Ga1 K2 Na1 P2 (space group #72) by DFT-PBE → volume 26.1 Å³ per atom [experimental value: volume = 25.56 Å³/atom (diffraction)]
As3 O1 P1 S5 (space group #11) by r2SCAN+D4 → volume 24.1 Å³ per atom
K2 Li1 Ni3 O8 (space group #6) by r2SCAN+U → volume 12.2 Å³ per atom
Be2 Cl3 H1 (space group #162) by r2SCAN+rVV10 → volume 18.4 Å³ per atom